WC predicts that Cu2InAlTe4 (I-4, #82) (remark: doubtful: it includes the strain energy of another functional's geometry) has a formation energy of -0.2 eV per atom.
GGA-PBEsol gives Sc3NbO (Pm-3m, #221) a volume of 17 Å³ per atom.
vdW-DF3-opt2 gives Ca2MgSe3 (P-3m1, #164) an elastic constant C13 of 34.36 GPa, an elastic constant C33 of 97.92 GPa, an elastic constant C44 of 40.05 GPa, a Poisson's ratio (Hill average) of 0.236, a longitudinal speed of sound in a polycrystal of 5.082 km/s and a transverse speed of sound in a polycrystal of 2.987 km/s.
HSE03+SOC predicts that B1 TaC (biaxially strained by -1.6% in the (110) plane) has a volume of 11 Å³ per atom. As measured, unstrained TaC (Fm-3m) has a volume of 11.04 Å³/atom (diffraction).
DFT-LDA gives Be2Br3Cl (P1) a volume of 23 Å³ per atom.
GGA-PBEsol gives PdAuIn4 (P4/mmm) a volume of 22 Å³ per atom.
GFN1-xTB (tight binding) gives dhcp Pd (P63/mmc) (-1.6% uniaxial strain along [11-20]) an energy relative to the unstrained cell of -0.793 meV/atom and a uniaxial stress, positive in tension of -0.426 GPa.
r²SCAN gives Cd2GeO4 (C2/m) a density of 7.351 g/cm³, a mean distance to the nearest neighbour of 1.973 Å, a lattice constant a of 10.55 Å, a lattice constant b of 3.068 Å, a lattice constant c of 5.689 Å and a β of the conventional cell of 117.6 °. When Cd2GeO4 (olivine, Pnma) is measured, the density is 6.4 g/cm³ (direct density measurement).
SCAN gives BTaO4 (F-43m, #216) an electron effective mass of 0.65 electron masses.
r²SCAN predicts that Cu2B2STe2Se (C2, #5) has a theoretical band gap of 1.1 eV.
HSE predicts that MgZrRh (P4/nmm) has a theoretical band gap of 0.0 eV.
GGA-PBEsol gives Zr6PtBi2 (P-62m, #189) a formation energy of -0.6 eV per atom.
revTPSS gives WMoSn (I4/mmm, #139) (biaxially strained by +1% in the (001) plane) a density of states within about 0.2 eV of the Fermi level of 0.355 states/eV per atom.
GGA-PBEsol gives In4GaP3Sb2 (R3m) (at 8 GPa) a volume of 25 Å³ per atom.
GGA-PBEsol gives AlN (F-43m, #216) a mean lattice thermal conductivity at 300 K of 283.4 W/(m K) and a mean lattice thermal conductivity at 300 K with a single isotope of each element of 283.9 W/(m K). When AlN (phase not stated) is measured, the thermal conductivity is 181 W/(m K) (ceramic, sintered with 8% YF3, yttrium aluminate second phase).
HSE predicts that Ga4AlAs2Sb3 (Imm2, #44) has a volume of 26 Å³ per atom.